Calculated properties

CoTi5Sb2 (I4/mcm, #140) / DFT (r2SCAN) (remark: metallic, and in good metals electrons carry most of the heat) / bulk over shear modulus: 2.06 / longitudinal sound speed: 5.47 km/s / transverse sound speed: 2.97 km/s / mean sound speed: 3.31 km/s / Debye temperature: 381 K / minimum lattice thermal conductivity: 0.95 W/(m K)
PuScRbBr6 (P-31c, #163) / r2SCAN+rVV10 / bulk over shear modulus: 2.83 / longitudinal sound speed: 2.18 km/s / transverse sound speed: 1.07 km/s / mean sound speed: 1.20 km/s / Debye temperature: 107 K / minimum lattice thermal conductivity: 0.22 W/(m K)
AuS2O6F2 (P-1, #2) / r2SCAN+rVV10 / bulk over shear modulus: 2.14 / longitudinal sound speed: 2.47 km/s / transverse sound speed: 1.32 km/s / mean sound speed: 1.48 km/s / Debye temperature: 182 K / minimum lattice thermal conductivity: 0.49 W/(m K)
InCsI4 (P2_1/c, #14) / r2SCAN+rVV10 / bulk over shear modulus: 2.33 / longitudinal sound speed: 1.89 km/s / transverse sound speed: 0.99 km/s / mean sound speed: 1.10 km/s / Debye temperature: 92 K / minimum lattice thermal conductivity: 0.17 W/(m K)
Mg3SrSiN4 (I4_1/a, #88) / DFT (r2SCAN) / bulk over shear modulus: 1.59 / longitudinal sound speed: 8.10 km/s / transverse sound speed: 4.74 km/s / mean sound speed: 5.25 km/s / Debye temperature: 674 K / minimum lattice thermal conductivity: 1.8 W/(m K)
CoCuTe4 (C2/m, #12) / DFT (r2SCAN) (remark: metallic, and in good metals electrons carry most of the heat) / bulk over shear modulus: 1.78 / longitudinal sound speed: 3.43 km/s / transverse sound speed: 1.95 km/s / mean sound speed: 2.16 km/s / Debye temperature: 224 K / minimum lattice thermal conductivity: 0.49 W/(m K)
Ti6CO2 (P-31m) / DFT (r2SCAN) (remark: metallic, and in good metals electrons carry most of the heat) / bulk over shear modulus: 2.48 / longitudinal sound speed: 7.81 km/s / transverse sound speed: 4.00 km/s / mean sound speed: 4.48 km/s / Debye temperature: 577 K / minimum lattice thermal conductivity: 1.6 W/(m K)
ordered Hf0.2Ti0.8Ru (P4/mmm, #123) / DFT (r2SCAN) (remark: metallic, and in good metals electrons carry most of the heat) / bulk over shear modulus: 1.98 / longitudinal sound speed: 6.21 km/s / transverse sound speed: 3.41 km/s / mean sound speed: 3.80 km/s / Debye temperature: 460 K / minimum lattice thermal conductivity: 1.2 W/(m K)
AgInP2Se6 (P-31c) / r2SCAN+rVV10 / bulk over shear modulus: 1.80 / longitudinal sound speed: 3.15 km/s / transverse sound speed: 1.78 km/s / mean sound speed: 1.98 km/s / Debye temperature: 203 K / minimum lattice thermal conductivity: 0.44 W/(m K)
GaCu2Se2S (Cc, #9) / DFT (r2SCAN) (remark: metallic, and in good metals electrons carry most of the heat) / bulk over shear modulus: 2.87 / longitudinal sound speed: 4.59 km/s / transverse sound speed: 2.24 km/s / mean sound speed: 2.52 km/s / Debye temperature: 275 K / minimum lattice thermal conductivity: 0.68 W/(m K)
USnBr6 (P-1) / r2SCAN+rVV10 / bulk over shear modulus: 2.35 / longitudinal sound speed: 1.85 km/s / transverse sound speed: 0.97 km/s / mean sound speed: 1.08 km/s / Debye temperature: 97 K / minimum lattice thermal conductivity: 0.19 W/(m K)
Mo2Y5O12 (Pmn2_1, #31) / r2SCAN+U / bulk over shear modulus: 2.26 / longitudinal sound speed: 6.85 km/s / transverse sound speed: 3.61 km/s / mean sound speed: 4.04 km/s / Debye temperature: 508 K / minimum lattice thermal conductivity: 1.4 W/(m K)
PdCo2Se4 (Fd-3m, #227) / DFT (r2SCAN) (remark: metallic, and in good metals electrons carry most of the heat) / bulk over shear modulus: 3.93 / longitudinal sound speed: 4.52 km/s / transverse sound speed: 1.97 km/s / mean sound speed: 2.22 km/s / Debye temperature: 252 K / minimum lattice thermal conductivity: 0.68 W/(m K)
SnB5O7F3 (Cmc21) / DFT (r2SCAN) / bulk over shear modulus: 1.57 / longitudinal sound speed: 4.83 km/s / transverse sound speed: 2.83 km/s / mean sound speed: 3.14 km/s / Debye temperature: 421 K / minimum lattice thermal conductivity: 1.2 W/(m K)
MgRb3H5 (I4/mcm, #140) / DFT (r2SCAN) / bulk over shear modulus: 1.38 / longitudinal sound speed: 3.34 km/s / transverse sound speed: 2.03 km/s / mean sound speed: 2.24 km/s / Debye temperature: 241 K / minimum lattice thermal conductivity: 0.54 W/(m K)
Pb2InP3O11 (P2_1/c, #14) / DFT (r2SCAN) / bulk over shear modulus: 1.79 / longitudinal sound speed: 4.21 km/s / transverse sound speed: 2.39 km/s / mean sound speed: 2.65 km/s / Debye temperature: 331 K / minimum lattice thermal conductivity: 0.88 W/(m K)
CuPdLaGe2 (P4/nmm, #129) / DFT (r2SCAN) (remark: metallic, and in good metals electrons carry most of the heat) / bulk over shear modulus: 2.43 / longitudinal sound speed: 4.59 km/s / transverse sound speed: 2.37 km/s / mean sound speed: 2.65 km/s / Debye temperature: 296 K / minimum lattice thermal conductivity: 0.73 W/(m K)
Ca3BiN (P63/mmc) / r2SCAN+rVV10 / bulk over shear modulus: 1.83 / longitudinal sound speed: 3.95 km/s / transverse sound speed: 2.22 km/s / mean sound speed: 2.47 km/s / Debye temperature: 253 K / minimum lattice thermal conductivity: 0.55 W/(m K)
VNiPd2 (I4/mmm) / DFT (r2SCAN) (remark: metallic, and in good metals electrons carry most of the heat) / bulk over shear modulus: 2.13 / longitudinal sound speed: 5.60 km/s / transverse sound speed: 3.01 km/s / mean sound speed: 3.36 km/s / Debye temperature: 422 K / minimum lattice thermal conductivity: 1.2 W/(m K)
Fe2Na3S4 (Pnma, #62) / DFT (r2SCAN) / bulk over shear modulus: 1.58 / longitudinal sound speed: 4.23 km/s / transverse sound speed: 2.48 km/s / mean sound speed: 2.75 km/s / Debye temperature: 298 K / minimum lattice thermal conductivity: 0.68 W/(m K)
SnPdRhCa (F-43m, #216) / DFT (r2SCAN) (remark: metallic, and in good metals electrons carry most of the heat) / bulk over shear modulus: 5.28 / longitudinal sound speed: 4.10 km/s / transverse sound speed: 1.59 km/s / mean sound speed: 1.81 km/s / Debye temperature: 204 K / minimum lattice thermal conductivity: 0.59 W/(m K)
Mg3PtGa3Si2 (P-62m) / DFT (r2SCAN) (remark: metallic, and in good metals electrons carry most of the heat) / bulk over shear modulus: 2.02 / longitudinal sound speed: 5.10 km/s / transverse sound speed: 2.78 km/s / mean sound speed: 3.10 km/s / Debye temperature: 359 K / minimum lattice thermal conductivity: 0.89 W/(m K)
In3Ir2Y2 (C2/m, #12) / DFT (r2SCAN) (remark: metallic, and in good metals electrons carry most of the heat) / bulk over shear modulus: 2.49 / longitudinal sound speed: 4.05 km/s / transverse sound speed: 2.07 km/s / mean sound speed: 2.32 km/s / Debye temperature: 248 K / minimum lattice thermal conductivity: 0.59 W/(m K)
spinel ZnFe2O4 (Fd-3m) / r2SCAN+U / bulk over shear modulus: 2.45 / longitudinal sound speed: 7.32 km/s / transverse sound speed: 3.76 km/s / mean sound speed: 4.21 km/s / Debye temperature: 568 K / minimum lattice thermal conductivity: 1.7 W/(m K); vs experiment: longitudinal speed of sound = 6.918 km/s (single crystal, Hill average of ultrasonic elastic constants of Watanabe et al.), transverse speed of sound = 3.425 km/s (single crystal, Hill average of ultrasonic elastic constants of Watanabe et al.), mean speed of sound = 4.192 km/s (Hill average of ultrasonic elastic constants of Li et al.), Debye temperature = 518.8 K (single crystal, from elastic constants, from ultrasonic elastic constants of Watanabe et al.)
Al2ZnRh4Mg (P4/mmm, #123) / DFT (r2SCAN) (remark: metallic, and in good metals electrons carry most of the heat) / bulk over shear modulus: 1.82 / longitudinal sound speed: 6.18 km/s / transverse sound speed: 3.48 km/s / mean sound speed: 3.87 km/s / Debye temperature: 484 K / minimum lattice thermal conductivity: 1.3 W/(m K)
RhFeAs4 (P2/m, #10) / DFT (r2SCAN) (remark: metallic, and in good metals electrons carry most of the heat) / bulk over shear modulus: 1.42 / longitudinal sound speed: 5.79 km/s / transverse sound speed: 3.49 km/s / mean sound speed: 3.86 km/s / Debye temperature: 453 K / minimum lattice thermal conductivity: 1.1 W/(m K)
B-type Lu2O3 / DFT (r2SCAN) / bulk over shear modulus: 2.21 / longitudinal sound speed: 5.16 km/s / transverse sound speed: 2.74 km/s / mean sound speed: 3.07 km/s / Debye temperature: 390 K / minimum lattice thermal conductivity: 1.1 W/(m K); vs experiment: Lu2O3 (Mn2O3 type, Ia-3): longitudinal speed of sound = 5.073 km/s (polycrystal, 293 K, 96% dense, resonance), transverse speed of sound = 2.772 km/s (polycrystal, 293 K, 96% dense, resonance), Debye temperature = 376.1 K (polycrystal, 293 K, from elastic constants, 96% dense)
VCr2AlS6 (R3, #146) / DFT (r2SCAN) / bulk over shear modulus: 1.80 / longitudinal sound speed: 7.10 km/s / transverse sound speed: 4.01 km/s / mean sound speed: 4.46 km/s / Debye temperature: 514 K / minimum lattice thermal conductivity: 1.3 W/(m K)
Sc2Te2S2O13 (P-1) / DFT (r2SCAN) / bulk over shear modulus: 1.21 / longitudinal sound speed: 4.64 km/s / transverse sound speed: 2.91 km/s / mean sound speed: 3.20 km/s / Debye temperature: 401 K / minimum lattice thermal conductivity: 1.0 W/(m K)
NH4La(C2O4)2 (P2_1/c, #14) / r2SCAN+rVV10 / bulk over shear modulus: 2.32 / longitudinal sound speed: 4.46 km/s / transverse sound speed: 2.33 km/s / mean sound speed: 2.61 km/s / Debye temperature: 355 K / minimum lattice thermal conductivity: 1.1 W/(m K)
BaB2C2 (P4/mbm, #127) / DFT (r2SCAN) / bulk over shear modulus: 1.50 / longitudinal sound speed: 7.24 km/s / transverse sound speed: 4.30 km/s / mean sound speed: 4.76 km/s / Debye temperature: 598 K / minimum lattice thermal conductivity: 1.6 W/(m K)
C4H10N8NiS2 (C2/c, #15) / r2SCAN+rVV10 / bulk over shear modulus: 2.15 / longitudinal sound speed: 4.51 km/s / transverse sound speed: 2.41 km/s / mean sound speed: 2.69 km/s / Debye temperature: 379 K / minimum lattice thermal conductivity: 1.2 W/(m K)